formula  symmetry  case  functional  remark  result  expt.
Ni5Co2SiGe3  P3m1  -  optB88-vdW  -  DOS within ~0.4 eV of E_F 0.670 states/eV per atom  -
Fe14CoNi  I4/mmm  -1% biaxial strain in the (001) plane  r²SCAN  -  DOS within ~0.4 eV of E_F 0.504 states/eV per atom; spin polarization near the Fermi level -35.72 %; maximum spin magnetic moment on a single atom 2.696 μB  -
monoclinic Zr3Ta5N6  C2/m  lattice fixed to that of Ta5Nb3N6  r2SCAN+SOC  -  DOS within ~0.4 eV of E_F 0.380 states/eV per atom  -
orthorhombic CrRh2  Pnma  -  vdW-DF  -  DOS within ~0.4 eV of E_F 0.938 states/eV per atom  -
orthorhombic HfZr2Ni4Ge2Si2  Immm  -  r²SCAN  -  DOS within ~0.4 eV of E_F 0.374 states/eV per atom; G_VRH 108.4 GPa; isotropic Young's modulus in the Voigt–Reuss–Hill (VRH) scheme 269.5 GPa; Poisson's ratio from the Hill-averaged bulk and shear moduli 0.242; longitudinal wave speed c_L in a polycrystal 6.186 km s⁻¹; aggregate shear-wave velocity V_S 3.607 km s⁻¹  -
monoclinic MnPd4Pt  C2/m  -  rVV10  -  DOS within ~0.4 eV of E_F 1.085 states/eV per atom; maximum spin magnetic moment on a single atom 3.750 μB  -
trigonal manganese silicon telluride  P-31c  at 6 gigapascals  r²SCAN  not the ground state  DOS within ~0.4 eV of E_F 0.402 states/eV per atom; spin polarization near the Fermi level 6.88 %; maximum spin magnetic moment on a single atom 3.766 μB  Mn3Si2Te6 (P-31c) at ambient pressure: ordered moment = 4.2 μB (single crystal, for Mn, 4 K, single-crystal neutron diffraction)
triclinic Au8In2Bi  P-1  ε_biax = +1.6% in the (100) plane  OFR2  -  DOS within ~0.4 eV of E_F 0.329 states/eV per atom  -
tetragonal Sc6AlGaO  P4/nmm  -  SCAN  -  DOS within ~0.4 eV of E_F 0.963 states/eV per atom  -
orthorhombic Zr2TaMoGe2  Pmc21  -  OFR2  -  DOS within ~0.4 eV of E_F 0.329 states/eV per atom  -
trigonal VPt2S2Se4  P-3m1  nonmagnetic calculation  r2SCAN+D3(BJ)  -  DOS within ~0.4 eV of E_F 0.552 states/eV per atom; ΔE with respect to the FM-initialized state 466.1 meV per V atom  -
cubic Ta3TiMn8Ga4  Pm-3m  -  r²SCAN  doubtful  DOS within ~0.4 eV of E_F 0.601 states/eV per atom; spin polarization near the Fermi level -10.09 %; maximum spin magnetic moment on a single atom 3.149 μB  -
Pd9Ni2Au  P4/mmm  -  GGA-PBEsol  -  DOS within ~0.4 eV of E_F 1.496 states/eV per atom; spin polarization near the Fermi level -32.28 %; maximum spin magnetic moment on a single atom 0.827 μB  -
orthorhombic RhNiPt2Al4  Imm2  -  SG4  -  DOS within ~0.4 eV of E_F 0.428 states/eV per atom  -
monoclinic Sc6Ru3Zn3BC2  C2/m  -  N12  -  DOS within ~0.4 eV of E_F 0.397 states/eV per atom  -
monoclinic TaSn2Pt2Se10  C2/m  -  rev-vdW-DF2  -  DOS within ~0.4 eV of E_F 0.353 states/eV per atom  -
rhombohedral Pd3Te8  R-3  -  GGA-PBEsol  -  DOS within ~0.4 eV of E_F 0.506 states/eV per atom  -
UIrGe2  Immm  -  GGA-PBEsol  -  DOS within ~0.4 eV of E_F 1.606 states/eV per atom; spin polarization near the Fermi level 69.93 %; maximum spin magnetic moment on a single atom 1.988 μB  -
orthorhombic Ba2Pd3P3  Immm  lattice fixed to that of Ba2Pd3As3  vdW-DF3-opt1  -  DOS within ~0.4 eV of E_F 0.415 states/eV per atom  -
monoclinic TaNb2Mo8  C2/m  ε_biax = +1% in the (001) plane  r²SCAN  -  DOS within ~0.4 eV of E_F 0.499 states/eV per atom; strain energy 3.366 meV/atom; mean in-plane normal stress in the tension-positive convention 3.425 GPa  -
tetragonal Mn3Pb  P4mm  -  mBEEF  -  DOS within ~0.4 eV of E_F 0.750 states/eV per atom; maximum spin magnetic moment on a single atom 3.992 μB  -
monoclinic Rh2Pt4In7Sn  Pm  -  SG4  -  DOS within ~0.4 eV of E_F 0.500 states/eV per atom  -
orthorhombic Hf11Mo  Immm  -  HSE  -  DOS within ~0.4 eV of E_F 0.810 states/eV per atom  -
hexagonal Fe3AlGe2  P6/mmm  nonmagnetic calculation  GGA-PBEsol  -  DOS within ~0.4 eV of E_F 1.563 states/eV per atom; energy relative to the ferromagnetically initialized state 230.3 meV per Fe atom  -
tetragonal TaMn2In  P4/mmm  antiferromagnetic order between adjacent (110) planes  GGA-PBEsol  -  DOS within ~0.4 eV of E_F 0.934 states/eV per atom; maximum spin magnetic moment on a single atom 1.216 μB; total energy relative to the ferromagnetically initialized calculation 27.92 meV per Mn atom  -
hexagonal Ti5Pb3  P63/mcm  -  mBEEF  -  DOS within ~0.4 eV of E_F 0.948 states/eV per atom  -
FeIr4  C2/m  -  PBEsol+SOC  -  DOS within ~0.4 eV of E_F 0.979 states/eV per atom; maximum spin magnetic moment on a single atom 2.317 μB; largest orbital moment magnitude on any atom 0.095 μB  -
Mo2V2S3Te5  P3m1  -  HSE  -  DOS within ~0.4 eV of E_F 0.126 states/eV per atom; spin polarization near the Fermi level -4.18 %; maximum spin magnetic moment on a single atom 1.392 μB  -
tetragonal Hf8NiCu3  P4/mmm  -  GGA-PBEsol  -  DOS within ~0.4 eV of E_F 0.612 states/eV per atom  -
Fe9CoPt2  C2/m  +4.5% biaxial strain in the (001) plane  GGA-PBEsol  -  DOS within ~0.4 eV of E_F 0.835 states/eV per atom; spin polarization near the Fermi level -54.68 %; maximum spin magnetic moment on a single atom 2.797 μB; strain energy 47.15 meV/atom; mean in-plane normal stress in the tension-positive convention 12.64 GPa  -
tetragonal Zr2Fe2GeSb  I-42d  antiferromagnetic order between adjacent (001) planes  GGA-PBEsol  -  DOS within ~0.4 eV of E_F 1.435 states/eV per atom; maximum spin magnetic moment on a single atom 1.044 μB; energy relative to the ferromagnetically initialized state 42.69 meV per Fe atom  -
tetragonal Sc2CrIr9  P4/mmm  -  vdW-DF2  -  DOS within ~0.4 eV of E_F 0.860 states/eV per atom; spin polarization near the Fermi level 3.40 %; maximum spin magnetic moment on a single atom 0.517 μB  -